DFT results

Within r2SCAN+rVV10, MnGaGe in P4/nmm is found to have a net spin moment of 0.00 μB per atom. Experimentally, MnGaGe (P4/nmm) has a net moment of 0.553 μB/atom (at 4.2 K, from the saturation magnetisation).
PbMg(CO$_3$)$_2$ in R32 was studied in r2SCANh, where its net spin moment equals 0.00 μB per atom.
Sr$_3$Ca$_2$Fe$_3$O$_{12}$ in P1 was studied in r2SCAN+U, where its net spin moment equals 0.60 μB per atom.
Within r2SCAN meta-GGA, ZnAlPSe in Pbam is found to have a net spin moment of 0.00 μB per atom.
CaLu$_2$HfO$_6$ in R3 was studied in r2SCAN meta-GGA, where its net spin moment equals 0.00 μB per atom.
BaPoO$_3$ in R3c was studied in HSE06 hybrid DFT, where its net spin moment equals 0.00 μB per atom.
Within r2SCAN meta-GGA, KLiBe$_2$H$_6$ in C2 is found to have a net spin moment of 0.00 μB per atom.
Within r2SCAN meta-GGA, Mn$_2$CoGe in Imm2 is found to have a net spin moment of 0.00 μB per atom. Experimentally, Mn2CoGe (F-43m) has a saturation moment per atom of 0.7475 μB (polycrystal, 5 K, SQUID).